{"formula": "CaMnO3", "sg": "Pnma", "expt.": "formation enthalpy -1238 kJ/mol, or -2.566 eV/atom (powder)", "xc": "DFT (r2SCAN)", "E_form [eV atom⁻¹]": -2.62}
{"formula": "IrAlSr2S5", "sg": "Pca21", "xc": "DFT (r2SCAN)", "E_form [eV atom⁻¹]": -1.52}
{"formula": "Rh4FeCu3O9", "sg": "P-6m2", "xc": "r2SCAN+U", "E_form [eV atom⁻¹]": -0.99}
{"formula": "Ir2CoMn6", "sg": "C2/m", "xc": "DFT (r2SCAN)", "E_form [eV atom⁻¹]": -0.30}